First-principles data

compound, space group, experimental value, theory, result
monoclinic Na3TiSe3, #12, -, r2SCAN+rVV10, calculated density 3.32 g/cm3; decomposition energy (negative if stable) 61 meV/atom; cohesive energy of the solid 3.62 eV per atom
tetragonal LiZn2InTe4, #121, -, HSE06, calculated bandgap 2.3 eV
triclinic Mn5ZnGa4, #2, -, r2SCAN, magnetic moment 0.0 μ_B/atom
cubic FeCo10B3, #225, -, r2SCAN, B0 224 GPa
tetragonal BiScO4, #109, -, DD-r2SCANH with spin-orbit coupling, calculated bandgap 1.9 eV
Cd2SeS, P3m1, -, HSE06+D3, calculated direct gap Eg^dir 1.78 eV; calculated density 5.34 g/cm3; decomposition energy (negative if stable) 8 meV/atom
monoclinic Ag2CdSiTe3S, #8, -, r2SCAN, magnetic moment 0.0 μ_B/atom
Ta5B6, Cmmm, -, r2SCAN, shear modulus G 228 GPa; modulus of elasticity in tension 549 GPa
orthorhombic TlBa2FeO5 (0 1 0) surface, #36, -, r2SCAN+U, surface energy 0.7 J m⁻²
3R-AgNiO2, R-3m, volume = 11.45 Å³/atom (diffraction), r2SCAN, average volume per atom 11 Å3/atom
monoclinic Sc3CO2 (1 3 1) surface, #15, -, r2SCAN, surface energy 1.3 J m⁻²
gamma-Cu3SbS3, -, Cu3SbS3 (I-43m): volume = 19.51 Å³/atom (diffraction), r2SCAN+rVV10, average volume per atom 19 Å3/atom
monoclinic Al10Si2O19, #6, -, a fit to the RPA's screening (on r2SCAN's bands), inverse screening length μ 1.39 Å⁻¹
ZrOTe, P4/nmm, -, an optimally tuned hybrid with spin-orbit coupling, calculated bandgap 1.1 eV
Sc3Co2Ge3, Cmcm, -, r2SCAN, B0 115 GPa
orthorhombic Fe12SiB5, #71, -, r2SCAN, magnetic moment 1.5 μ_B/atom